Computed values

crystal; space group; system; functional; average volume per atom [Å3/atom]; experiment
BrI₂La₂; R3̄m; -; r²SCAN+rVV10; 35.7; -
Cu₃I₄Na; P4̄3m; -; r²SCAN+rVV10; 29.9; -
Mn4Fe2Si3; Amm2; -; r2SCAN; 12.5; -
AlCuTh; P6₃mc; -; r2SCAN; 21.5; -
Br₈Li₂Ti₃; P3m1; -; r2SCAN; 24.0; -
C₆Cs₂FeMgN₆; Fm3̄m; -; r²SCAN+rVV10; 17.2; -
STl₂; P31m; -; r²SCAN+rVV10; 28.9; STl2 (R3): volume = 28.71 Å³/atom (diffraction)
CeYSc2O6; Pmn21; -; r2SCAN; 12.7; -
CdSnY; P6₃/mmc; -; r2SCAN; 25.7; -
Pb2HgCrO6; P-1; no spin; r2SCAN; 17.2; Pb2HgCrO6 (P-1): volume = 16.56 Å³/atom (293 K, diffraction)
Co2AsO3Cl; Ama2; -; r²SCAN+U; 19.4; -
CuOSeY; P4/nmm; -; PBE; 16.7; -
Cd3TeO6; R3; -; r2SCAN; 12.9; -
Ba2PdP2; Immm; -; r2SCAN; 25.8; -
Ag₄C₁₆Cs₃F₇; Pm; -; r²SCAN+rVV10; 14.5; -
AuO₆Ra₂Y; Fm3̄m; -; r2SCAN; 15.2; -
Si₂Zr₃; P4/mbm; -; r2SCAN; 18.7; -
AsCsSe₄Sn; P1̄; -; r²SCAN+rVV10; 32.3; -
RbUF4; P-6; -; r2SCAN; 16.3; -
Br₃HI₂W₂; C2/m; -; r²SCAN+U+rVV10; 31.2; -
KZnSb2; P4/nmm; -; r²SCAN+rVV10; 29.1; -
CsTe₂Tl; I4/mcm; -; PBE; 42.8; -
KLuPo₂; P6₃/mmc; -; r²SCAN+rVV10; 36.3; -
Cl₃Co₈O₁₇P₄; P1; -; r²SCAN+U; 12.7; -